1. Ir2Mg5Pt [No. 166]: DFT (r2SCAN) volume 16 Å³ per atom
2. CoF6OW [No. 44]: DFT (PBE) volume 15 Å³ per atom
3. NaO6ScSi2 [No. 60]: DFT (r2SCAN) volume 11 Å³ per atom [expt.: NaO6ScSi2 (C2/c): volume = 11.38 Å³/atom (diffraction)]
4. Li3Ni4O8Ti [No. 12]: DFT (r2SCAN) volume 9 Å³ per atom
5. BFe3Mn [No. 63]: DFT (r2SCAN) volume 10 Å³ per atom
6. ordered K0.5NaLi0.5BeF4 [No. 164]: DFT (r2SCAN) volume 11 Å³ per atom
7. MnTiBr5 [C2/m]: r2SCAN+U+rVV10 volume 28 Å³ per atom
8. Cu3(SeO3)2Cl2 [C2/m]: r2SCAN+rVV10 volume 15 Å³ per atom [expt.: volume = 15.19 Å³/atom (292 K, diffraction)]
9. Na13Ca2U2P3 [P-3m1]: DFT (r2SCAN) volume 35 Å³ per atom
10. Bi4Pd4Zr3 [No. 8]: DFT (PBE) volume 25 Å³ per atom
11. SrPd2AuGa2 [Cmmm]: DFT (r2SCAN) volume 19 Å³ per atom
12. RbNbCl3 [P63/mmc]: DFT (PBE) volume 28 Å³ per atom
13. NiMnSe2 [Pmma]: DFT (r2SCAN) volume 18 Å³ per atom
14. CoO [No. 216]: r2SCAN+U volume 12 Å³ per atom [expt.: CoO (Fm-3m): volume = 9.71 Å³/atom (diffraction)]
15. zavaritskite (BiFO): DFT (PBEsol) volume 14 Å³ per atom [expt.: volume = 14.66 Å³/atom (diffraction)]
16. KO2 [No. 15]: DFT (r2SCAN) volume 19 Å³ per atom [expt.: KO2 (I4/mmm): volume = 18.16 Å³/atom (diffraction)]